How well do first-principles methods describe In2S3 (R-3c)?

Volume: calculated: a learned potential, on a structure that the potential relaxed and DFT didn't, by a learned potential, on a structure that it relaxed and DFT didn't 21.6 Å³/atom | lab: 21.83 Å³/atom (diffraction)